Computed values

formula; space group; system; experiment; theory; result
NbPtNi2Al4; R3m, No. 160; -; -; r2SCAN; formation energy -0.60 eV per atom
Cs2Ca2PAs; P2_1/m, No. 11; -; -; r2SCAN; V/N 36.1 A^3/atom
Be2Zn3Se2Te3; R3m; -; -; PBEsol; V/N 23.5 A^3/atom
CaPdPb4; Cmcm; -; -; PBEsol; formation energy -0.31 eV per atom
bcc Sr; -; -1.5% biaxial strain parallel to (111); unstrained Sr (Fm-3m): volume = 56.32 Å³/atom (diffraction); PBEsol; V/N 49.7 A^3/atom
PbSn2Mg2Te5; I4mm, No. 107; ε_[110] = +1%, uniaxial; -; HSE06; mean strain normal to the load axis -0.088 %
Ni2Si; Pnma; -2.25% biaxial strain in the (100) plane, other dimensions held; unstrained Ni2Si (Pnma): band gap = 0 eV (metallic, no gap); HSE06; calculated E_gap 0.00 eV
Ba2OPo; P4/nmm, No. 129; -; -; r2SCAN; bulk modulus 36 GPa
C16H6S6; C2/c, No. 15; at 1 gigapascals; -; r²SCAN+D3(BJ); calculated E_gap 1.46 eV
MgLa4Ag2Zn; R-3m, No. 166; +1% strain along the [0001] axis, no transverse cell relaxation; -; LDA+SOC; DOS within ~0.2 eV of E_F 1.191 states/eV per atom
LiF5; I41/amd; -; -; PET-MAD-S 1.6 (machine-learned potential); formation energy -0.80 eV per atom
PbSn4Te5; C2/m, No. 12; -; -; r2SCAN; ⟨d⟩ from the Te site to its 6 NNs 3.203 Å
InB4N2As3; R3m, No. 160; keeping the InB4N2P3 lattice; -; BEEF-vdW; DOS within ~0.2 eV of E_F 0.130 states/eV per atom
HgSnSeTe; P6_3mc, No. 186; at 4.5 gigapascals; -; TASK; 50th-percentile optical transition energy 3.566 eV
Sr5O4Se; C2/m, No. 12; -; -; r2SCAN; calculated direct band gap 2.560 eV
TiHg; P4/nmm, No. 129; -; -; MS2; calculated E_gap 0.00 eV